Calculated properties

[DFT (PBE)] In₂AlP₂As (No. 156): volume = 25.6 Å³ per atom
[DFT (PBEsol)] perovskite KNiF₃ (No. 221) (remark: doubtful): volume = 12.4 Å³ per atom
[PET-OMat-S (machine-learned potential)] MgCdSnGeO₆ (No. 146), -3% biaxial strain in the (0001) plane: volume = 11.0 Å³ per atom
[Stillinger-Weber (force field)] ordered Cd₀.₂₅Zn₀.₇₅S (No. 156), +1% biaxial strain in the (0001) plane: volume = 21.2 Å³ per atom
[r²SCAN+D3(BJ)] NbW₂MoS₈ (No. 156), -1.5% biaxial strain in the (0001) plane: volume = 17.8 Å³ per atom
[SevenNet-0 (machine-learned potential)] Ag₂In₄Sn (No. 107), +0.8% biaxial strain in the (100) plane: volume = 24.5 Å³ per atom
[MACE-MPA-0 (machine-learned potential)] Ti₃C₂Si MAX phase, +0.8% biaxial strain in the (0001) plane: volume = 12.2 Å³ per atom; vs experimental value: unstrained Ti3C2Si (P63/mmc): volume = 12.06 Å³/atom (diffraction)
[revPBE] hexagonal-diamond Ge (No. 194), -1% uniaxial strain along [11-20]: volume = 24.4 Å³ per atom; vs experimental value: unstrained Ge (Fd-3m): volume = 22.64 Å³/atom (298 K, diffraction)